Calculated properties

Pt2SnSi2 (space group P63/mmc, no. 194); DFT-r2SCAN; average DOS within approximately ±0.2 eV of the Fermi level 0.271 states/eV per atom
KCoO2 (space group P63/mmc, no. 194); LDA (VWN); electron effective mass 1.43 mₑ
LaBiO4 (space group C2/c, no. 15); DFT-HSE06; a-axis lattice constant 7.427 angstrom; b-axis lattice constant 11.58 angstrom; c-axis lattice parameter 5.310 angstrom; crystal density 7.747 g cm⁻³; ⟨dNN⟩ 2.100 angstrom; angle β between the conventional lattice vectors a and c 129.3 °
Sn2GeSi (space group R-3m), +1.2% biaxial strain in the (11-20) plane; DFT-r2SCAN (remark: doubtful); energy difference ΔE with respect to the unstrained lattice 2.423 meV atom⁻¹
mercurous iodide (HgI) (space group I4/mmm, no. 139), external pressure of 0.5 GPa; MACE-MPA-0+D3(BJ) (machine-learned potential); volume 35.1 Å^3/atom [experiment: HgI (I4/mmm) at ambient pressure: volume = 34.92 Å³/atom (150 K, diffraction)]
Ti2CoAl2 (space group R3m, no. 160); SevenNet-0 (machine-learned potential); volume 15.4 Å^3/atom
Ag4AlGa3Te8 (space group P1, no. 1); DFT-PBEsol; electron effective mass 0.07 mₑ
BaHfSn2O6 (space group P4mm, no. 99); DFT-r2SCAN; computed energy gap 3.11 eV
Ti4TaAl5 (space group P4/mmm, no. 123), biaxially strained by +1.6% in the (001) plane; WC; computed energy gap 0.00 eV
Mn3N (space group P6322); DFT-r2SCAN; net spin moment 2.29 μB/atom
RuIr3 (space group Pm-3m); MS2; average DOS within approximately ±0.2 eV of the Fermi level 0.894 states/eV per atom
La3NbO7 (space group Cmcm), +2.4% uniaxial strain along [010]; DFT-HSE06; computed energy gap 4.52 eV [experiment: unstrained La3NbO7 (phase not stated): band gap = 3.9 eV (powder)]